LiBe4P3 (space group Cmcm, No. 63) was studied in AFQMC on cohesion (with the RPA's size correction), where its cohesive energy from auxiliary-field quantum Monte Carlo equals 3.74 eV/atom and its fraction of the cohesive energy due to electron correlation equals 36 %.
Mo3Al4B2 (space group P2/c, No. 13) was studied in PET-OMat, harmonic, on a structure that the potential relaxed and DFT didn't, where its minimum optical mode frequency at Γ from a machine-learning force field (MLFF, imaginary modes negative) equals 35 1/cm, its MLIP highest zone-center phonon frequency without the non-analytical correction equals 724 1/cm, its lowest cell-doubling zone-boundary phonon frequency (MLIP, imaginary modes shown as negative) equals 16 1/cm, its most negative phonon frequency (MLIP, 0 if no imaginary modes) equals 0 1/cm, its upper limit of the phonon spectrum predicted by an ML potential equals 742 1/cm and its average vibrational frequency calculated with a machine-learned force field equals 315 1/cm.
Within HSEsol, LiGaSiSe4 (space group I222, No. 23) is found to have a cell volume per atom of 24.5 Å3/atom.
Within r2SCAN+U, FeMoO4 (space group P2_12_12, No. 18) is found to have a calculated VBM–CBM gap of 0.00 eV.
Within DFT (r2SCAN), pyrochlore Ca2Ru2O7 is found to have a B_0 of 168 GPa.
Within r2SCAN+U, Mn2IrO4(O2) (space group Pm) is found to have a calculated VBM–CBM gap of 0.00 eV.
LiGdHfO4 (space group Pnnm) was studied in DFT (r2SCAN), where its calculated density equals 7.68 g/cm³, its E_hull (compound itself excluded from the hull) equals 6 meV per atom and its atomisation energy per atom equals 6.77 eV/atom.
SrCoO2F (space group Pna2_1, No. 33) was studied in r2SCAN+U, where its calculated VBM–CBM gap equals 1.91 eV.
AgAuSe2 (space group P4_2/mmc, No. 131) was studied in DFT (r2SCAN), where its heat of formation equals -0.06 eV/atom.
TiPd3Si3 (space group Pnma, No. 62) was studied in DFT (r2SCAN), where its maximum magnetic moment on an individual atom equals 0.47 μB, its net magnetization equals 0.00 T, its absolute value of the spin polarization at E_F equals 0.00 % and its energy by which FM order is favored over the best competing order equals -6 meV per magnetic atom.
La2Zr2O7 pyrochlore was studied in DFT (r2SCAN), where its G-modulus equals 89 GPa and its E equals 228 GPa. When it is measured, the shear modulus is 94.2 GPa (pyrochlore, ceramic, 298 K, fully dense value, ultrasonic pulse-echo) and the Young's modulus is 239 GPa (powder).
TeI2 (space group I4_1/amd, No. 141) was studied in hybrid DFT (HSE06), where its calculated VBM–CBM gap equals 0.00 eV.
Within r2SCAN+rVV10, SrHgSn (space group P3m1, No. 156) is found to have a net magnetic moment μ of 0.00 μ_B/atom.
RhMo2Te4 (space group P6_3/mmc, No. 194) was studied in r2SCAN+rVV10, where its maximum magnetic moment on an individual atom equals 0.82 μB, its net magnetization equals 0.00 T, its absolute value of the spin polarization at E_F equals 0.00 % and its energy by which FM order is favored over the best competing order equals -16 meV per magnetic atom.
Y6ZnGe2S14 (space group P3, No. 143) was studied in G₀W₀@r2SCAN, where its minimum direct gap from r²SCAN-based G₀W₀ equals 3.47 eV and its difference between the direct and fundamental band gaps (G0W0 from r2SCAN) equals 0.00 eV.
CaY2HfSe6 (space group Fdd2, No. 43) was studied in DFT (r2SCAN), where its calculated VBM–CBM gap equals 1.59 eV.